Simulation summary

At the r2SCAN+rVV10 level, MnCo7 in P4/mmm shows a theoretical bandgap energy of 0.00 eV.

According to HSEsol, Ge2Sb2Se5 in Cm (+1.6% equibiaxial strain in (010)) has a theoretical bandgap energy of 0.28 eV.

At the GGA-PBEsol level, Pb4SSe3 in Imma (remark: doubtful: the gap is so narrow that the bands may be crossed or inverted) shows a theoretical bandgap energy of 0.07 eV.

At the HSE06@PBE level, dialuminum tritelluride in R3 shows a theoretical bandgap energy of 1.31 eV. Measurements on Al2Te3 (phase not stated) find a band gap of 2.5 eV.

According to HSE06@PBE, Na3Cl2F in I4/mmm has a theoretical bandgap energy of 6.36 eV.

At the HSE06@PBE level, WMoO6 (tungsten molybdenum oxide) in P21 shows a theoretical bandgap energy of 2.88 eV.

At the HSE level, open-framework elemental silicon (Si24) shows a theoretical bandgap energy of 1.09 eV. Experimentally, it has a band gap of 1.3 eV (open-framework Si24, quasidirect).

According to HSE06@PBE, cadmium indium telluride in Ama2 has a theoretical bandgap energy of 0.97 eV. As measured, CdIn2Te4 (I-4) has a band gap of 1.27 eV (optical absorption).

According to r²SCAN, GaAlNP in P3m1 (+1.6% equibiaxial strain in (0001)) has a theoretical bandgap energy of 0.00 eV.

According to PBE+D3(BJ), Ca3La3Sn2 intermetallic in Pmmm (-1.5% equibiaxial strain in (001)) has a theoretical bandgap energy of 0.00 eV.

At the PBE+D3 level, InGa2Al3N6 (indium gallium aluminum nitride) in P3m1 (-0.8% equibiaxial strain in (10-10)) shows a theoretical bandgap energy of 1.34 eV.

At the HSEsol level, a two-dimensional structure of WMoS4 (tungsten molybdenum sulfide) (remark: doubtful: the step to a band edge, which was taken from another method's bands, may not hold here) shows a theoretical bandgap energy of 0.32 eV.

According to GGA-PBEsol, Y3ScSi6N8O6 in Cm (uniaxially strained by +0.5% along [100]) has a theoretical bandgap energy of 2.57 eV.

According to GW (G0W0@PBE), Se5S in P1 (+2% uniaxial strain along [001]) has a theoretical bandgap energy of 1.77 eV.

According to r²SCAN, W2MoO9 (tungsten molybdenum oxide) in P4/mmm (at p = 6 GPa) has a theoretical bandgap energy of 0.18 eV.

According to GGA-PBEsol, Ta2O5 in Cm (+2.25% shear strain between [001] and [010]) has a theoretical bandgap energy of 3.17 eV. As measured, unstrained Ta2O5 (phase not stated) has a band gap of 3.85 eV (crystalline).

According to HSE, Cu2PbGeS4 in I-4 (-1.2% equibiaxial strain in (001)) has a theoretical bandgap energy of 1.41 eV. Experiment gives unstrained Cu2PbGeS4 (trigonal) a band gap of 1.55 eV.

At the GGA-PBEsol level, Sn3Si7 in R3m (+1.5% biaxial strain in the (0001) plane, other dimensions held) shows a theoretical bandgap energy of 0.00 eV.

At the GGA-PBEsol level, Zn3SeTe2 in P3m1 shows a theoretical bandgap energy of 0.49 eV.

According to LAK, SnGe7 in Pmm2 (remark: doubtful: so small a gap may close between the k-points) has a theoretical bandgap energy of 0.04 eV. Experiment gives SnGe7 (alloy, Fd-3m) a band gap of 0.44 eV (film, 295 K, micro-photoluminescence peak of the direct band-edge emission).

According to r²SCAN, Hf3Si3N8 in P-6 has a theoretical bandgap energy of 2.79 eV.

According to B3LYP, titanium orthosilicate in P2 (+3% equibiaxial strain in (100)) has a theoretical bandgap energy of 5.80 eV.

At the HSE06@PBE level, rock-salt potassium iodide (at p = 2 GPa) shows a theoretical bandgap energy of 5.14 eV. Experimentally, KI (rocksalt, Fm-3m) at ambient pressure has a band gap of 6.3 eV (80 K, direct, Γ15(3/2)-Γ1 interband threshold, optical absorption).

According to GGA-PBE, Na3As-type trilithium phosphide ((0001)-plane biaxial strain: +3%, cell clamped out of plane) has a theoretical bandgap energy of 0.85 eV.